Computed values

| formula | symmetry | system | expt. | method | remark | result |
|---|---|---|---|---|---|---|
| Al2NNb3(520) | P4132, cubic | - | - | DFT (r2SCAN) | - | work function Φ 3.90 eV |
| CdHg2S3 | Cc, monoclinic | - | - | a fit to the RPA's screening (on r²SCAN's bands) | - | inverse screening radius 1.20 Å⁻¹ |
| HgCd3O4 | Pmn21 | - | - | DFT (r2SCAN) | - | bulk modulus K 94 GPa |
| NiCu5 | P-3m1 | - | - | DFT (r2SCAN) | - | formation energy 0.01 eV/atom |
| Al2MnRh | P4/mmm, tetragonal | - | - | r²SCAN+rVV10 | - | average volume per atom 13.3 A^3/atom |
| Bi3SbTe6 | R-3m, rhombohedral | - | - | r²SCAN+rVV10 | - | elastic shear modulus 19 GPa; tensile modulus 47 GPa |
| Hf4MnSb2Zr(210) | I4/mcm, tetragonal | - | - | DFT (r2SCAN) | - | E_surf 1.48 J/m² |
| Ba2(O2)F2 | C2/m | - | - | r²SCAN+rVV10 | - | formation energy -3.18 eV/atom |
| Sc4AgCd3 | P4/mmm | (118) surface | - | DFT (r2SCAN) | - | work function Φ 3.58 eV |
| Ag2HgGeTe3S | Cm | - | - | HSE06 with spin-orbit coupling | - | minimum direct gap minus fundamental gap from HSE06 with spin-orbit coupling 0.00 eV; Eg(HSE06) − Eg(HSE06+SOC) 0.16 eV |
| beta-Mn2O7V2 | - | - | - | r²SCAN+U+rVV10 | - | bulk modulus K 106 GPa |
| NaBa7Nb4V4O24 | Cm | - | - | hybrid DFT (HSE06) | - | average volume per atom 12.9 A^3/atom |
| BiBr4Li | C2/m, monoclinic | - | - | r²SCAN+rVV10 | - | crystal density 4.96 g/cm³; decomposition energy ΔEd (compound minus competing phases) 17 meV/atom; cohesive energy 2.79 eV/atom |
| BeNaSb | P63/mmc, hexagonal | - | - | hybrid DFT (HSE06) | - | computed minimum direct band gap 2.13 eV; computed Eg^SOC 1.27 eV |
| Ag2PbSe3 | Cc | - | - | r²SCAN+rVV10 | - | crystal density 6.61 g/cm³; decomposition energy ΔEd (compound minus competing phases) 146 meV/atom; cohesive energy 3.07 eV/atom; DOS at the Fermi level 0.02 per eV per atom |
| BiSc2Te | P63/mmc, hexagonal | - | - | r²SCAN+rVV10 | - | magnetization M 0.00 μB/atom |
| InSeTe2(001) | P21/m, monoclinic | - | - | r²SCAN+rVV10 | - | E_surf 0.21 J/m² |
| 6H-Ba4O9Ta2 | P63/m, hexagonal | - | volume 17.83 Å³/atom (diffraction) | DFT (r2SCAN) | - | average volume per atom 17.7 A^3/atom |
| SSiTe | P21/c, monoclinic | - | - | DFT (r2SCAN) | - | bulk modulus K 9 GPa |
| Mg4Sb2O9 | P-3c1 | - | - | hybrid DFT (HSE06) | - | computed minimum direct band gap 4.85 eV; computed Eg^SOC 4.83 eV |
| Cd3In2Te6 | C2, monoclinic | - | - | r²SCAN+rVV10 | - | formation energy -0.48 eV/atom |
| Hf4GaC2 | R-3m | (0001) surface | - | DFT (r2SCAN) | on (0001), next to Hf | r2SCAN dissociative adsorption energy of H2O (adjacent fragments) -4.64 eV |
| As2SeTe2 | R-3m, rhombohedral | - | - | vdW-DF3-opt2 | - | crystal density 6.07 g/cm³; decomposition energy ΔEd (compound minus competing phases) -16 meV/atom |
| ordered Cd0.2Zn0.8Se0.8S0.2 | Imm2, orthorhombic | - | - | hybrid DFT (HSE06) | - | computed VBM–CBM gap 2.35 eV |
| luzonite (AsCu3S4) | - | - | band gap 1.2 eV | hybrid DFT (HSE06) | - | computed VBM–CBM gap 0.72 eV |
| AgCu2SbTe4 | I-42m, tetragonal | - | - | DFT (r2SCAN) | - | bulk modulus K 50 GPa |
| Pr2Si4Tb3 | Pnma, orthorhombic | - | - | DFT (r2SCAN) | - | formation energy -0.84 eV/atom |
| AgO6TaW | Ima2, orthorhombic | - | - | r²SCAN+rVV10 | - | crystal density 6.86 g/cm³; decomposition energy ΔEd (compound minus competing phases) 63 meV/atom; cohesive energy 6.35 eV/atom |
| AlBCaO4(010) | Ccc2, orthorhombic | - | - | DD-RSH-CAM, as a correction to r²SCAN+rVV10 | - | ionisation energy (DD-RSH-CAM) 9.22 eV; DD-RSH-CAM electron affinity -0.05 eV |
| AgMgTb | P-62m, hexagonal | pair: Ag Mg | - | a learned potential | - | minimum ΔE_swap for one atom pair (MLIP energies and geometries, no DFT relaxation) 0.88 eV; lowest alternative site-ordering energy with the crystal as zero, by MLIP on cells optimised with the MLIP and not DFT (smallest cells, or any cell when clearly below zero) 76 meV/atom |
| half-Heusler MgPtSb | F-43m | neutral Mg vacancy | - | DFT (r2SCAN) | - | total magnetic moment difference (cell with one vacancy minus perfect cell) 0.00 μB |
| BiCd2SbO6 | R3 | - | - | hybrid DFT (HSE06) | - | computed minimum direct band gap 3.60 eV; computed Eg^SOC 3.04 eV |